crystal  symmetry  system  theory  result  experimental value
zirconium molybdenum nitride (ZrMoN)  No. 129  -  r²SCAN-L  electronic density of states near the Fermi level (within about 0.2 eV) 0.431 states/eV per atom  -
CuPt-ordered GaAs0.5Sb0.5  No. 160  -  PBEsol+D3(BJ)  electronic density of states near the Fermi level (within about 0.2 eV) 0.029 states/eV per atom  -
calcium gold palladium germanide (CaAuPdGe2)  No. 119  -  hybrid DFT (HSE06)  electronic density of states near the Fermi level (within about 0.2 eV) 0.347 states/eV per atom  -
Co2FeAl  Fm-3m  -1% biaxial strain in the (001) plane  DFT (r2SCAN)  electronic density of states near the Fermi level (within about 0.2 eV) 0.267 states/eV per atom; average Fermi velocity 6.253 10⁵ m/s; spin polarization P close to the Fermi level 40.06 %; maximum site-projected spin moment 2.939 μ_B; strain energy per atom 2.016 meV/atom; mean biaxial stress (tension positive) -3.018 GPa  CoFe0.5Al0.5 (Pm-3m): ordered moment = 2.68 μB (film, 10 nm, for Fe, 300 K, XMCD sum rules)
SrAlPd2Ga  I-4m2  -  hybrid DFT (HSE06)  electronic density of states near the Fermi level (within about 0.2 eV) 0.409 states/eV per atom  -
WTaGe2Si2  No. 8  -  SCAN  electronic density of states near the Fermi level (within about 0.2 eV) 0.239 states/eV per atom  -
HfAlS  P4/nmm  -  LDA+SOC  electronic density of states near the Fermi level (within about 0.2 eV) 0.347 states/eV per atom  -
platinum germanide (PtGe2)  No. 58  +2% biaxial strain in the (001) plane  hybrid DFT (HSE06)  electronic density of states near the Fermi level (within about 0.2 eV) 0.292 states/eV per atom; mean biaxial stress (tension positive) 5.890 GPa  -